We ran revTPSS on TiHfCr₄ [No. 216] and found that its volume is 13.6 Å³/atom.
We ran r2SCAN+rVV10 on AlB2-type tantalum diboride and found that its volume is 9.1 Å³/atom. In the lab, TaB2 (P6/mmm) shows a volume of 8.90 Å³/atom (diffraction).
We ran TM on CaCdHgF₆ [No. 44] and found that its volume is 13.7 Å³/atom.
When Pt₃Zn [No. 65] is calculated with r2SCAN+SOC, the volume is 14.8 Å³/atom. Measurements on Pt3Zn (Pm-3m) find a volume of 14.75 Å³/atom (diffraction).
We ran DFT-PBEsol on AlBNP [No. 25] (uniaxial [001] strain of +1.2%) and found that its volume is 11.1 Å³/atom.
When Ge2N2O [Cmc21] (+2% uniaxial strain along [010]) is calculated with DFT-PBEsol, the volume is 14.0 Å³/atom. As measured, unstrained Ge2N2O (Cmc21) has a volume of 13.68 Å³/atom (diffraction).
When Na₂BaSiS₄ [No. 121] is calculated with PET-OMAD-S+D3(BJ) (machine-learned potential), the volume is 23.0 Å³/atom.
When Al₂AsSb [No. 156] (+1% biaxial strain parallel to (0001)) is calculated with DFT-PBEsol, the volume is 26.3 Å³/atom.